DFT results

1. YScIn2N4 in P4mm, (001) biaxial strain, ε = -1%: HISS cell volume per atom 12.4 Å³ per atom
2. orthorhombic perovskite potassium niobate, (010) biaxial strain, ε = +0.8%: DFT (r2SCAN) frequency of the lowest Γ-point optical mode (negative values denote imaginary frequencies) -129.5 cm^-1, mean high-frequency relative permittivity 4.873, mean long-wavelength refractive index 2.208 [experiment: unstrained KNbO3 (Amm2): electronic permittivity 4.69, refractive index 2.33 (at 633 nm)]
3. Mg2Zn3Se3TeS in Cm: DFT (PBEsol) (remark: doubtful) mean high-frequency relative permittivity 6.399, mean long-wavelength refractive index 2.530
4. Na2AsPS4 in P1, -1% [001] uniaxial strain: DFT (PBEsol) low-frequency dielectric constant 8.6
5. Ba4PN in P2/m: DFT (LDA) DOS within ~0.2 eV of EF 0.627 states/eV per atom, isotropically averaged Drude plasma energy 1.762 eV, orientation-averaged ρλ product 48.49 10⁻¹⁶ Ω m²
6. MgCoO2 in P4/mmm: DFT (PBEsol) (remark: not the ground state) frequency of the lowest Γ-point optical mode (negative values denote imaginary frequencies) 198.3 cm^-1
7. SnPb3Te4 in Pm-3m: SG4 G_Hill 28.06 GPa, Young's modulus (Voigt–Reuss–Hill average) 70.17 GPa, Γ-point frequency of the computational cell's topmost phonon branch 89.61 cm^-1, ΔE_mix vs. Fm-3m PbTe and Fm-3m SnTe 5.996 meV/atom, Voigt-Reuss-Hill Poisson ratio ν_VRH 0.250, longitudinal wave velocity of the polycrystalline aggregate 3.246 km/s
8. D022 niobium trialuminide, -1.5% [100] uniaxial strain: MS-B86bl cell volume per atom 15.8 Å³ per atom
9. CaInGe in C2/m, fixed SrInGe cell: r2SCAN+D3(BJ) DOS within ~0.2 eV of EF 0.248 states/eV per atom
10. RuAl3 in P-3m1: DFT (PBEsol) room-temperature resistivity 14.6 uOhm cm
11. SrRh2Ge2 in I4/mmm: optPBE-vdW DOS within ~0.2 eV of EF 0.320 states/eV per atom
12. WC-type molybdenum phosphide: optB88-vdW DOS within ~0.2 eV of EF 0.421 states/eV per atom, average Fermi velocity 5.815 10⁵ m/s, isotropically averaged Drude plasma energy 5.287 eV, basal-plane Drude plasma energy ħω_p 4.997 eV, ωp ∥ c 5.823 eV, orientation-averaged ρλ product 11.41 10⁻¹⁶ Ω m²
13. WRhPtNi in I-4m2: DFT (r2SCAN) enthalpy of formation -0.25 eV per atom
14. alpha-lithium boron nitride, under 10 GPa: hybrid DFT (HSE06) theoretical minimum direct energy gap 5.343 eV
15. pyrite iron(II) disulfide in Pa-3: PBEsol+U cell volume per atom 13.0 Å³ per atom [experiment: volume 13.24 Å³/atom (diffraction)]
16. Lu2PdAg in P4/mmm: hybrid DFT (HSE06) (remark: without LO-TO splitting) maximum zone-center phonon frequency (no LO-TO splitting) 122 cm^-1